First-principles data

PBEsol predicts that a Se dopant on a W site (Se(W)) in monoclinic tungsten diarsenide (WAs2) in #12 (1-in-12 replacement) has a near-Fermi-level density of states (DOS, window half-width ≈ 0.4 eV) of 0.396 states/eV per atom.

r²SCAN gives a (110) slab of cubic neptunium dioxide (NpO2) in #225 (5.6 Å thick film) (remark: doubtful: it includes the strain energy of another functional's geometry) a specific surface energy of 1.56 J/m².

r²SCAN predicts that a (010) slab of orthorhombic YNbN2O in #26 (18.5 Å thick film) has a calculated minimum direct energy gap of 2.581 eV.

rMS-RPBEl predicts that a (010) slab of orthorhombic Ag2SnSSe2 in #36 (3.6 Å thick film) has an ionisation energy of 5.12 eV.

r2SCAN+D3(BJ) predicts that the (11-20) surface of Sc2SnN in R-3m (9.8 Å film) has an electron work function of 3.05 eV.

DD-r2SCANH predicts that a Pb dopant on an In site (Pb(In)) (site 1 of 2) in monoclinic YScInN3 in #5 (1-in-6 replacement) (remark: doubtful: a hybrid seldom loses a moment, so this one has probably kept a false state from its start) has a calculated width of the largest electronic gap close to E_F of 1.238 eV, a calculated energy separation between the highest filled and lowest empty states of 0.000 eV, a M_tot per cell of 0.000 μB and a largest atomic spin magnetic moment of 0.000 μB.

LDA predicts that a (100)-oriented film of V5Mo2 (approximately 9 Å thick, {332} in cubic notation, with tantalum replacing the outermost vanadium) has a near-Fermi-level density of states (DOS, window half-width ≈ 0.2 eV) of 0.937 states/eV per atom.

PBEsol predicts that orthorhombic Ba5SbP2 in #69 has a near-Fermi-level density of states (DOS, window half-width ≈ 0.4 eV) of 0.612 states/eV per atom.

PBEsol gives a (110) slab of cubic ScRhCoIn in #216 (4.4 Å thick film) a specific surface energy of 1.58 J/m².

HISS gives Cd substituting for Al (10-fold site) in LaAl in Cmcm (1 in 16) a near-Fermi-level density of states (DOS, window half-width ≈ 0.4 eV) of 0.435 states/eV per atom.

HISS+SOC gives a neutral Te vacancy (next to 1 Ca, 3 Pb and 2 Sr) in SrCaPb2Te4 in P2/m (32-atom cell) a calculated width of the largest electronic gap close to E_F of 0.960 eV and a calculated energy separation between the highest filled and lowest empty states of 0.960 eV.

r²SCAN gives a (010) slab of monoclinic RhNiCu2 in #12 (6.4 Å thick film) a net magnetization of 0.36 μB per atom.

HSE06 predicts that a (11-20) slab of hexagonal Li6AsSb in #187 (9.0 Å thick film) has an ionisation energy of 4.30 eV.

PBEsol gives a Sn dopant on an As site (Sn(As)) in orthorhombic Na3AlAs2 in #72 (1-in-16 replacement) a ΔE_sub of 1.85 eV.

vdW-DF-cx gives orthorhombic AuRhGeS4 in #74 a calculated bandgap energy of 0.49 eV.

HSE06 predicts that NpOSe in P4/nmm has a largest atomic spin magnetic moment of 2.756 μB.

r²SCAN gives orthorhombic Na2ZnSn2S6 in #43 a lattice parameter a of 13.06 Å, a lattice parameter b of 23.70 Å and a cell length c of 7.327 Å. Measurements on Na2ZnSn2S6 (Fdd2) find a = 12.951, b = 23.58, c = 7.285 Å (293 K, diffraction, on the paper's own axes).

rev-vdW-DF2 gives a 2D form of rhombohedral GST124 (GeSb2Te4) in #160 (1L) a calculated minimum direct energy gap of 0.558 eV.

HSE06 gives orthorhombic SrMn2Si2 in #69 a near-Fermi-level density of states (DOS, window half-width ≈ 0.4 eV) of 0.300 states/eV per atom, a spin polarisation near the Fermi level of -25.23 % and a largest atomic spin magnetic moment of 4.287 μB.

PBEsol gives KTlLiRhF6 in F-43m a bulk elastic modulus of 53 GPa.

r²SCAN predicts that an Al dopant on a Zn site (Al(Zn)) in tetragonal LiZn2GaO4 in #121 (1-in-8 replacement) has a lattice parameter a of 4.511 Å, a cell length c of 8.866 Å, a mean distance between the dopant and its 4 nearest neighbours of 1.791 Å and a volume change per atom of 0.091 %.

rVV10 predicts that a Ti dopant on a Sn site (Ti(Sn)) (site 2 of 2) in orthorhombic NbMoSn2S8 in #25 (1-in-4 replacement) has a near-Fermi-level density of states (DOS, window half-width ≈ 0.4 eV) of 0.539 states/eV per atom.

HSE06 predicts that Ge substituting for Ga (site 6 of 7) in Ga7AlP2As6 in R3m (1 in 21) has a calculated width of the largest electronic gap close to E_F of 1.253 eV and a calculated energy separation between the highest filled and lowest empty states of 0.000 eV.

r²SCAN gives a Pd dopant on an Au site (Pd(Au)) in tetragonal NiAu2 in #139 (1-in-18 replacement) (remark: doubtful) a spin polarisation near the Fermi level of -22.65 % and a M_tot per cell of 2.848 μB.

DD-r2SCANH predicts that a Ga dopant on an In site (Ga(In)) (site 1 of 3) in monoclinic ScInN2 in #6 (1-in-6 replacement) has a calculated width of the largest electronic gap close to E_F of 2.514 eV and a calculated energy separation between the highest filled and lowest empty states of 2.514 eV.

HSE06 gives monoclinic CaPdAs2 in #11 a near-Fermi-level density of states (DOS, window half-width ≈ 0.4 eV) of 0.267 states/eV per atom.

HSE06 gives Mg2ZnO3 in Ama2 a calculated bandgap energy of 3.66 eV.

SevenNet-0 (machine-learned potential) predicts that monoclinic LaY2ScO6 in #8 has a lowest optical phonon frequency at Γ (imaginary shown as negative) of 85.23 1/cm.

HSE06 predicts that a P dopant on a Se site (P(Se)) (site 1 of 8) in triclinic TlSbSe2 in #1 (1-in-16 replacement) has a calculated width of the largest electronic gap close to E_F of 0.700 eV and a calculated energy separation between the highest filled and lowest empty states of 0.000 eV. In the lab, undoped TlSbSe2 (monoclinic, P21) shows a band gap of 0.82 eV (single crystal).

PBEsol predicts that the neutral Al vacancy (V(Al)) (next to 9 Al and 3 Ni) in monoclinic NiCuAl2 in #8 (36-atom supercell, elemental reference states) has a formation energy E_f of 1.51 eV.

PBEsol gives a neutral H interstitial (H(i)) in orthorhombic Ti2Si3 in #69 (Si-rich limit, 30-atom supercell) a formation energy E_f of 0.31 eV.

LAK predicts that S substituting for P in rock-salt YP in Fm-3m (1 in 16) (remark: doubtful: it includes the strain energy of another functional's geometry) has a ΔE_sub of -1.66 eV.